Simulation summary

formula & space group & system & functional & remark & result & experimental value \\
\hline
phenacite-type trigermanium tetranitride & - & - & B3LYP & - & calculated largest spacing between adjacent energy levels near the Fermi level 4.083 eV; calculated electronic gap between occupied and empty levels 4.083 eV & - \\
GeSiO$_{4}$ & Cmmm & In at the Si position, 1/4 substitution & mBJ & - & calculated largest spacing between adjacent energy levels near the Fermi level 4.059 eV; calculated electronic gap between occupied and empty levels 0.000 eV & - \\
RbKBrI & R3m & - & vdW-DF-C09 & - & calculated largest spacing between adjacent energy levels near the Fermi level 4.109 eV; calculated electronic gap between occupied and empty levels 4.109 eV & - \\
InGaAlAs$_{3}$ & Imm2 & neutral Li at an interstitial site, 30-atom simulation cell & PBEsol & - & calculated largest spacing between adjacent energy levels near the Fermi level 0.493 eV; calculated electronic gap between occupied and empty levels 0.000 eV & - \\
rutile-type silicon(IV) oxide & - & Ge at the Si position, 1/8 substitution & LDA & - & calculated largest spacing between adjacent energy levels near the Fermi level 4.508 eV; calculated electronic gap between occupied and empty levels 4.508 eV & undoped SiO2 (P42/mnm): optical gap 8.75 eV (single crystal, 290 K, optical absorption threshold) \\
Zr$_{2}$GeSiO$_{8}$ & I-4 & Ta at the Zr position (site 1 of 2), 1/8 substitution & PBEsol & - & calculated largest spacing between adjacent energy levels near the Fermi level 3.528 eV; calculated electronic gap between occupied and empty levels 0.148 eV & - \\
Mo4SSe7 & Pm & - & LDA & - & calculated largest spacing between adjacent energy levels near the Fermi level 0.764 eV; calculated electronic gap between occupied and empty levels 0.764 eV & - \\
InAl$_{3}$O$_{6}$ & R3 & neutral Al-on-In antisite, 40-atom simulation cell & mBJ & - & calculated largest spacing between adjacent energy levels near the Fermi level 5.743 eV; calculated electronic gap between occupied and empty levels 5.743 eV & - \\
K$_{2}$ClBr & R-3m & Se at the Cl position, doped with 25% selenium & rSCAN & - & calculated largest spacing between adjacent energy levels near the Fermi level 3.608 eV; calculated electronic gap between occupied and empty levels 0.567 eV & - \\
Li$_{2}$CoTiO$_{4}$ & C2/m & - & HSE06 & doubtful & calculated largest spacing between adjacent energy levels near the Fermi level 2.367 eV & - \\
HfGeSi4N8 & Pm & - & GFN1-xTB (tight binding) & - & calculated largest spacing between adjacent energy levels near the Fermi level 2.130 eV; calculated electronic gap between occupied and empty levels 2.130 eV & - \\
Mg$_{6}$ZnS$_{7}$ & R-3m & - & B3LYP & - & calculated largest spacing between adjacent energy levels near the Fermi level 3.328 eV; calculated electronic gap between occupied and empty levels 3.328 eV & - \\
Mg$_{4}$SnSiO$_{8}$ & F-43m & neutral Sn-on-Mg antisite, 28-atom simulation cell & revTPSS & - & calculated largest spacing between adjacent energy levels near the Fermi level 1.540 eV; calculated electronic gap between occupied and empty levels 0.746 eV & - \\
HfSnSSe$_{3}$ & P3m1 & neutral Se-on-Sn antisite, 24-atom simulation cell & HSE06@PBE & - & calculated largest spacing between adjacent energy levels near the Fermi level 1.057 eV; calculated electronic gap between occupied and empty levels 1.057 eV & - \\
GaScAl$_{2}$O$_{6}$ & R3 & neutral Sc-on-Ga antisite, 40-atom simulation cell & LDA & - & calculated largest spacing between adjacent energy levels near the Fermi level 4.532 eV; calculated electronic gap between occupied and empty levels 4.532 eV & - \\
anduoite (ruthenium diarsenide) & - & Se at the As position, 1/16 substitution & r²SCAN+rVV10 & doubtful & calculated largest spacing between adjacent energy levels near the Fermi level 0.608 eV; calculated electronic gap between occupied and empty levels 0.000 eV & undoped RuAs2 (Pnnm): band gap 0.69 eV (powder, temperature-dependent resistivity) \\
scandium orthoaluminate (ScAlO$_{3}$) & R3c & - & r²SCAN & - & calculated largest spacing between adjacent energy levels near the Fermi level 5.265 eV; calculated electronic gap between occupied and empty levels 5.265 eV & - \\
AlBN$_{2}$ & Cm & - & LDA & - & calculated largest spacing between adjacent energy levels near the Fermi level 2.850 eV; calculated electronic gap between occupied and empty levels 2.850 eV & - \\
yttrium indate (YInO$_{3}$) & R32 & - & HSE06@PBE & - & calculated largest spacing between adjacent energy levels near the Fermi level 4.148 eV; calculated electronic gap between occupied and empty levels 4.148 eV & YInO3 (P63cm): band gap 3.8 eV (powder, diffuse reflectance edge) \\
HfSiC$_{2}$ & P3m1 & - & HSE06@PBE & - & calculated largest spacing between adjacent energy levels near the Fermi level 1.651 eV; calculated electronic gap between occupied and empty levels 1.651 eV & - \\
boron thiophosphate (BPS$_{4}$) & I222 & with +2.4% equibiaxial strain applied parallel to (001) & HSEsol & - & calculated largest spacing between adjacent energy levels near the Fermi level 2.926 eV; calculated electronic gap between occupied and empty levels 2.926 eV & unstrained BPS4 (alloy, Ibam): band gap 3.3 eV (UV-vis-NIR spectroscopy) \\
dipotassium tetrabromopalladate (K$_{2}$PdBr$_{4}$) & P4/mmm & - & HSEsol & doubtful & calculated largest spacing between adjacent energy levels near the Fermi level 2.573 eV & optical gap 1.82 eV (single crystal, 8 K, optical absorption) \\
Cd2SbPS6 & - & neutral Sb-on-Cd antisite in a sheet, 30-atom cell & HSE06 & - & calculated largest spacing between adjacent energy levels near the Fermi level 1.508 eV; calculated electronic gap between occupied and empty levels 0.000 eV; maximum local spin moment 0.055 μB & - \\
SiGe & Imm2 & - & PBE & - & calculated largest spacing between adjacent energy levels near the Fermi level 0.468 eV; calculated electronic gap between occupied and empty levels 0.468 eV & Si0.5Ge0.5 (alloy, amorphous): optical gap 1.43 eV (film, hydrogenated a-Si,Ge:H, about 50 at.% Ge, magnetron sputtered, Tauc plot) \\